Computed values

2H-tin disulfide [P-3m1, #164], uniaxially strained by -3.6% along [1-100], zero transverse strain by HSE06@PBE → computed lowest direct band-gap energy E_dir 2.696 eV [expt.: unstrained SnS2 (CdI2 type (C6), P-3m1): smallest direct gap 2.88 eV (direct transition, optical absorption)]
MgZnHf2O6 [R3, #146], fixed MgZnGe2O6 cell by PBEsol → computed lowest direct band-gap energy E_dir 4.492 eV
GaAl2BN4 [Cm, #8] by PBEsol → computed lowest direct band-gap energy E_dir 3.389 eV
In3AlGaAs5 [Cm, #8], uniaxially strained by +1% along [010], zero transverse strain by HSE06@PBE → computed lowest direct band-gap energy E_dir 0.767 eV
ordered Ga0.75Al0.25N [P3m1, #156] by GW (G0W0 from PBE) → computed lowest direct band-gap energy E_dir 3.333 eV [expt.: Ga0.75Al0.25N (alloy, P63mc): band gap 3.95 eV (film, 106 nm, 300 K, spectroscopic ellipsometry)]
HgMg3S2Se2 [P3m1, #156], biaxially strained by -3% in the (11-20) plane, cell otherwise fixed by TPSS → computed lowest direct band-gap energy E_dir 1.327 eV
Na5InSe2S2 [P2_1, #4], uniaxially strained by +1% along [001], zero transverse strain by PBE0@PBE → computed lowest direct band-gap energy E_dir 3.340 eV
Al3P2As [P3m1, #156], uniaxial strain ∥ [0001]: -3.6% by GW (G0W0 from LDA) → computed lowest direct band-gap energy E_dir 2.681 eV
GeHfO3 [Pm-3m, #221] by HSE06@PBE → computed lowest direct band-gap energy E_dir 3.036 eV
GST124 (GeSb2Te4), ultrathin sheet, +2% uniaxial strain along the shortest lattice vector, other dimensions fixed by PBEsol+SOC → computed lowest direct band-gap energy E_dir 0.598 eV
Pb2Zn2STe3 [Pm, #6] by r2SCAN+rVV10 → computed lowest direct band-gap energy E_dir 0.697 eV
double perovskite Ba2ScNbO6 by PBE+D3(BJ) → computed lowest direct band-gap energy E_dir 2.777 eV
ScI3O9 [P6_3, #173] by HSE03 → computed lowest direct band-gap energy E_dir 4.525 eV [expt.: band gap 4.52 eV (UV-vis-NIR optical absorption edge)]
In3GaTe2Se2 [P3m1, #156] by HSE03 → computed lowest direct band-gap energy E_dir 0.666 eV
wurtzite zinc sulfide [P6_3mc, #186] by PBE0 → computed lowest direct band-gap energy E_dir 4.141 eV [expt.: band gap 3.91 eV (2H, 2 K, gap at Gamma)]
CdZnSSe [P3m1, #156] by HSE06@PBE → computed lowest direct band-gap energy E_dir 1.427 eV [expt.: Cd0.5Zn0.5S0.5Se0.5 (wurtzite, P63mc): band gap 2.45 eV (film, 300 K, optical transmission)]
strontium peroxide (SrO2) [I4/mmm, #139] by AM05 → computed lowest direct band-gap energy E_dir 2.931 eV
inverse perovskite Ca3PbO, uniaxial strain ∥ [110]: +1% by PBEsol0 → computed lowest direct band-gap energy E_dir 0.341 eV
ordered In0.5Al0.5N [P3m1, #156], under 6 GPa by HSE06 → computed lowest direct band-gap energy E_dir 2.093 eV [expt.: In0.5Al0.5N (alloy, wurtzite, P63mc): optical gap 2.56 eV (film, sputtered on sapphire, degenerate n-type 10^20-10^21 cm-3, Burstein-Moss shifted)]
InGaSeS [P3m1, #156], under 1 GPa by HSE06 → computed lowest direct band-gap energy E_dir 1.480 eV
Ge3HfO8 [C2/m, #12] by LDA+U → computed lowest direct band-gap energy E_dir 1.794 eV
Ga2AlN3 [Cm, #8], uniaxial strain ∥ [100]: -1.5% by HSE06@PBE → computed lowest direct band-gap energy E_dir 3.914 eV [expt.: Ga2AlN3 (alloy, P63mc): band gap 4.09 eV (film, photoluminescence peak)]
LuAP (LuAlO3) [Cm, #8] by PBE+D3(BJ) → computed lowest direct band-gap energy E_dir 3.880 eV
Sb2SeTe2, ultrathin sheet, ε_biax = +2% in plane by PBE → computed lowest direct band-gap energy E_dir 0.865 eV
4H-Si [P63/mmc] by HSE06 → computed lowest direct band-gap energy E_dir 2.014 eV [expt.: Si (phase not stated): smallest direct gap 3.4 eV (4 K)]
InGaNb2S4Se4, ultrathin sheet, fixed ScInNb2S4Se4 cell by HSE06 → computed lowest direct band-gap energy E_dir 0.418 eV
PtPdF8 [C2, #5], uniaxially strained by +1% along [100], zero transverse strain by HSE06@PBE → computed lowest direct band-gap energy E_dir 2.397 eV
KSn2Cl5 [I4/mcm], at 1 GPa by HSE06 → computed lowest direct band-gap energy E_dir 3.932 eV
hexagonal Li3P [P63/mmc] by MS2 → computed lowest direct band-gap energy E_dir 2.414 eV
Bi2S3 [Pnma], +2% uniaxial strain along [010], other dimensions held by HSE06 → computed lowest direct band-gap energy E_dir 1.852 eV [expt.: Bi2S3 (Pnma): smallest direct gap 1.7 eV (electrodeposited film)]
WMoO6 [P4mm], +2% biaxial strain in the (001) plane, other dimensions held by r2SCAN → computed lowest direct band-gap energy E_dir 0.430 eV
NaLiGa2Se4 [C222_1, #20] by PBE → computed lowest direct band-gap energy E_dir 2.027 eV